DFT results

MnPtNi2 (Pmmm) was studied in PBEsol (remark: not the ground state), where its DOS near EF (about ±0.2 eV) equals 1.427 states/eV per atom, its ⟨vF⟩ equals 2.109 10⁵ m/s, its highest spin magnetic moment among all atomic sites equals 3.125 Bohr magnetons, its direction-averaged ωp equals 5.018 eV and its directionally averaged resistivity–mean free path product equals 6.496 10⁻¹⁶ Ω m².

IrCoGe (P6₃/mmc) (under 6 GPa pressure) was studied in PBEsol, where its calculated electronic band gap equals 0.00 eV.

Cu₃Ni₅ (I4/mmm) was studied in r2SCAN, where its net magnetic moment μ equals 0.31 μB/atom.

spinel CdCr₂Se₄ (Fd3̄m) (+2% uniaxial deformation along [111], cell otherwise fixed) was studied in CHGNet 0.3.0 (machine-learned potential), where its E_strained − E_unstrained equals 2.339 meV per atom and its axial stress under uniaxial loading (tensile positive) equals 1.594 GPa.

Within revPBE+SOC, CrNbS₄ (P6̄m2) (under 6 GPa pressure) (remark: doubtful) is found to have a DOS near EF (about ±0.2 eV) of 0.454 states/eV per atom.

WVS₂Se₂ (P3m1) (+2% biaxial strain in (0001), no Poisson relaxation) was studied in PBE+D3(BJ), where its net magnetic moment μ equals 0.14 μB/atom.

Within LAK, TiTa2Co9 (P4/mmm) (at 7.5 GPa) is found to have a DOS near EF (about ±0.4 eV) of 0.720 states/eV per atom.

Within PBE, GeTi2O6 (C2) is found to have an average volume per atom of 18.1 Å³/atom.

Within rSCAN, Mg₃Sb (Pm3̄m) (remark: doubtful) is found to have a ⟨vF⟩ of 8.745 10⁵ m/s.

Within PET-OMat-S (machine-learned potential), TaVS₅ (I4mm) is found to have a lowest optical-branch frequency at the BZ center (negative for an imaginary mode) of -107.2 cm⁻¹.

Au₂BiAsO₈ (C2) (uniaxial strain ∥ [100]: +1%) was studied in PBE, where its unit cell dimension a equals 8.551 Å, its b-axis lattice constant equals 7.207 Å, its lattice constant c equals 6.736 Å, its volumetric mass density equals 6.467 g/cc, its nearest-neighbor distance averaged over all atoms equals 1.921 Å and its d_min(As–first shell) equals 1.787 Å.

ZnC2Se2 (Pc) (at 4 GPa) was studied in PBEsol, where its longest center-to-vertex distance in the Se coordination polyhedron equals 2.056 Å and its ΔV/V0 equals -5.554 %.

Within PBEsol, Mg₃CdO₄ (Pm3̄m) ((001) in-plane biaxial strain of +1%) is found to have a calculated minimum direct band gap of 2.901 eV.

Within PBE+D3(BJ), Ag₂H₂PCl (Amm2) (under 12 GPa pressure) is found to have a unit cell dimension a of 3.398 Å, a b-axis lattice constant of 4.051 Å, a lattice constant c of 10.63 Å, a volumetric mass density of 6.451 g/cc, a nearest-neighbor distance averaged over all atoms of 1.882 Å and a d_min(Ag–first shell) of 2.040 Å.

Within PET-OMAD-S (machine-learned potential), ScLiSTe (Pmm2) is found to have an incompressibility of 53 GPa.

A sheet of Bi2SbAsSe3Te3 (-2% biaxial strain in its plane) was studied in PBE, where its calculated minimum direct band gap equals 0.982 eV.

Within HSE06, CdHgSeTe (Pmm2) (+3.6% shear strain between [001] and [010]) (remark: doubtful: the step to a band edge, which was taken from another method's bands, may not hold here) is found to have a calculated minimum direct band gap of 0.219 eV.

Within PBE+D3(BJ), AgO₄I (I4̄2m) ((001) in-plane biaxial strain of +1%) is found to have an average volume per atom of 16.2 Å³/atom. When unstrained AgO4I (I41/a) is measured, the volume is 14.51 Å³/atom (diffraction).

Within PBEsol, Mg₂Be₂TeSe₃ (R3m) is found to have an enthalpy of formation of -0.74 eV atom⁻¹.

Within PBE, c-BAs ((001) in-plane biaxial strain of -0.5%) (remark: without LO-TO splitting) is found to have a highest phonon wavenumber at q = 0 (without LO–TO splitting) of 684 cm⁻¹. Experimentally, unstrained BAs (zinc blende, F-43m) has a highest zone-centre phonon of 697.7 cm⁻¹ (single crystal, Raman spectroscopy).

Within PBE, HfMoCo₂Si₂ (Pmc2₁) (+1.5% biaxial strain in (001), no Poisson relaxation) is found to have a nearest-neighbor distance averaged over all atoms of 2.411 Å, a d_min(Si–first shell) of 2.269 Å and a longest center-to-vertex distance in the Si coordination polyhedron of 2.745 Å.

BeZnSe₂ (P3m1) was studied in GW (G₀W₀@PBE), where its calculated minimum direct band gap equals 3.523 eV.

Within HSE06, beta-Sn₃N₄ (P6₃/m) is found to have a calculated minimum direct band gap of 1.377 eV. When Sn3N4 (γ, spinel, Fd-3m) is measured, the band gap is 1.6 eV (direct, approximate).

KCrAs2S7 (C2) (+1.6% biaxial strain in the (001) plane) was studied in PBEsol, where its net magnetic moment μ equals 0.27 μB/atom.

BaSiF₆ (P2/m) (with the lattice vectors of BaTiF₆) was studied in PBE (remark: doubtful), where its harmonic mean of the directional hole effective masses equals 7.945 m_e.

Within MACE-MPA-0 (machine-learned potential), GaBP2 (R3m) is found to have an elastic constant C44 of 44.43 GPa, a Poisson's ratio (Hill) of 0.292, an empirically estimated Vickers hardness of 6.956 GPa, a longitudinal sound speed in the polycrystalline material of 6.480 km/s, a polycrystalline transverse sound velocity of 3.513 km/s and a Debye temperature (elastic) of 464.6 K.

CrTiWN₃ (P3̄m1) was studied in PET-OMat-S (machine-learned potential), where its shear modulus (VRH average) equals 87.57 GPa, its Hill-averaged Young's modulus equals 238.4 GPa, its elastic constant C11 equals 435.9 GPa, its elastic constant C12 equals 191.8 GPa, its elastic constant C13 equals 237.3 GPa and its elastic constant C33 equals 375.1 GPa.

Within HSE06@PBE, Al3Ta3N8 (P-6) (at 5 GPa) is found to have a calculated minimum direct band gap of 3.067 eV.

WSTe (R3m) ((0001) in-plane biaxial strain of +0.5%) was studied in HSE06@PBE, where its calculated minimum direct band gap equals 2.000 eV.

AgHF₂ (R3̄m) (with the lattice vectors of NaHF₂) was studied in r2SCAN, where its static dielectric constant equals 5.1.

Within PBEsol, Ag₂InSn (P4/mmm) ((001) in-plane biaxial strain of +3%) is found to have a DOS near EF (about ±0.2 eV) of 0.377 states/eV per atom and a mean in-plane stress σ∥ (positive = tensile) of 1.289 GPa.

Within r2SCAN, AuIn₃ (C2/m) ((001) in-plane biaxial strain of -2.25%) is found to have a DOS near EF (about ±0.2 eV) of 0.357 states/eV per atom.